Simulation summary

Within r²SCAN, CrPt6Sb in P4/mmm is found to have a magnetization of 0.36 T and a Fermi-level spin polarization of 51 %.

Within r²SCAN, the vanadium manganese antimonide VMnSb in F-43m, No. 216 is found to have a magnetization of 0.19 T and a Fermi-level spin polarization of -75 %.

CaRhP2O7 in Imma, No. 74 was studied in r²SCAN, where its magnetization equals 0.026 T and its Fermi-level spin polarization equals -81 %.

Within r²SCAN, K4ScPu3O8 in R-3m is found to have a magnetization of 0.67 T.

Within r²SCAN, Ra2NpO2(PO4)2 in C2/m, No. 12 is found to have a magnetization of 0.047 T.

Ba2Sr3Sn4 in P21/c was studied in r²SCAN, where its magnetization equals 0.028 T and its Fermi-level spin polarization equals -37 %.

Mg3CrAu12 intermetallic in P4/mmm, No. 123 was studied in r²SCAN, where its magnetization equals 0.19 T and its Fermi-level spin polarization equals 6 %.

Within r²SCAN, RhPd4In5 in P4/mmm is found to have a magnetization of 0.012 T and a Fermi-level spin polarization of 4 %.

Within r2SCAN+rVV10, the europium indium phosphide EuIn2P2 in P6_3/mmc, No. 194 is found to have a magnetization of 0.65 T and a Fermi-level spin polarization of 100 %. When it is measured, the saturation moment per atom is 1.408 μB (hexagonal layered Zintl phase, single crystal, magnetization).

Ti4PdBi intermetallic in C2/m, No. 12 was studied in r²SCAN, where its magnetization equals 0.070 T and its Fermi-level spin polarization equals 17 %.

the potassium nickel protactinium oxide K3Ni2PaO6 in C2/m, No. 12 was studied in r2SCAN+U, where its magnetization equals 0.28 T.

AmVSi2O7 in C2, No. 5 was studied in r2SCAN+U, where its magnetization equals 0.71 T.

Within r²SCAN, Ti3VPd12 intermetallic in P4/mmm, No. 123 is found to have a magnetization of 0.091 T and a Fermi-level spin polarization of 56 %.

Within r2SCAN+rVV10, the cesium lanthanum neptunium sulfide Cs4La3NpS8 in R-3m, No. 166 is found to have a magnetization of 0.092 T.

FeV(PO4)2 in P1, No. 1 was studied in r2SCAN+U, where its magnetization equals 0.081 T.

Within r²SCAN, Ni6GaAs in P4/mmm is found to have a magnetization of 0.052 T and a Fermi-level spin polarization of -45 %.

the sodium chromium chloride NaCrCl4 in C2/c, No. 15 was studied in r2SCAN+U+rVV10, where its magnetization equals 0.25 T.

Within r2SCAN+U, the manganese vanadium fluoride MnVF4 in Cmmm, No. 65 is found to have a magnetization of 0.30 T.

Within r²SCAN, the plutonium technetium fluoride PuTcF7 in P2_1, No. 4 is found to have a magnetization of 0.17 T.

the gadolinium silver chloride GdAg3Cl6 in C2, No. 5 was studied in r2SCAN+rVV10, where its magnetization equals 0.33 T.

the strontium gold nitride Sr8Au2N in C2/m, No. 12 was studied in r2SCAN+rVV10, where its magnetization equals 0.023 T and its Fermi-level spin polarization equals -9 %.

the tantalum rhodium nitride Ta4Rh2N in Fd-3m, No. 227 was studied in r²SCAN, where its magnetization equals 0.18 T and its Fermi-level spin polarization equals 3 %.

the potassium thallium nickel fluoride K3Tl3NiF8 in R-3m, No. 166 was studied in r2SCAN+U, where its magnetization equals 0.078 T.

Within r2SCAN+U, In3PuCl6 in P21/c is found to have a magnetization of 0.18 T.

the europium tin arsenide Eu5Sn2As6 in Pbam, No. 55 was studied in r2SCAN+rVV10, where its magnetization equals 1.16 T and its Fermi-level spin polarization equals 68 %.

Within r2SCAN+rVV10, Pu(IO3)4 in P4_2/n, No. 86 is found to have a magnetization of 0.19 T.

Within r²SCAN, the rubidium potassium technetium fluoride RbKTcF6 in P-31c, No. 163 is found to have a magnetization of 0.22 T.

the cerium yttrium phosphide CeYP2 in R-3m, No. 166 was studied in r²SCAN, where its magnetization equals 0.10 T and its Fermi-level spin polarization equals 84 %.

Within r²SCAN, Fe3PdN in Pm-3m is found to have a magnetization of 1.80 T and a Fermi-level spin polarization of -80 %.

Hf2FePt intermetallic in P4/mmm, No. 123 was studied in r²SCAN, where its magnetization equals 0.18 T and its Fermi-level spin polarization equals 20 %.

Ta7(P2O7)8 in P-1, No. 2 was studied in r²SCAN, where its magnetization equals 0.032 T and its Fermi-level spin polarization equals 100 %.

the potassium platinum neptunium oxide K2PtNp3O12 in R-3m, No. 166 was studied in r2SCAN+U, where its magnetization equals 0.037 T.